Lattice constant c: theory against experiment

alpha-quartz BeF2 (P3121). Calculations give 5.196 Å with DFT-PBEsol, 5.299 Å with DFT-PBE and 5.137 Å with DFT-r2SCAN. In the lab it is 5.179 Å (trigonal, α-quartz type).

ScCoC2 (P4/nmm). Calculations give 7.174 Å with DFT-r2SCAN. Measurements give 7.292 Å (PbFCl-type or UCoC2-type structure).

Nb2C (P-3m1). Calculations give 4.947 Å with DFT-PBEsol, 4.982 Å with DFT-r2SCAN and 4.986 Å with DFT-PBE. In the lab it is 4.964 Å (Mo2C type) and 4.974 Å (Mo2C type, pseudohexagonal).

K3HoV2O8 (P-3m1). Calculations give 7.679 Å with PBE+U. Measurements give 7.574 Å (single crystal, 293 K, single-crystal X-ray diffraction).

NbSe2 (P63/mmc). Calculations give 14.39 Å with DFT-r2SCAN and 12.17 Å with PBE+D3(BJ). In the lab it is 12.554 Å (powder X-ray diffraction), 12.562 Å (2H) and 12.54 Å (X-ray diffraction).

14H-CdI2. Calculations give 47.66 Å with PBE+D3(BJ). Experiment gives 47.845 Å (diffraction) and 47.86 Å (diffraction).

HoCoIn5 (P4/mmm). Calculations give 7.379 Å with DFT-PBEsol. Measurements give 7.411 Å (diffraction).

VAu4 (I4/m). Calculations give 4.044 Å with DFT-PBE and 3.977 Å with DFT-PBEsol. In the lab it is 3.98 Å (Ni4Mo type).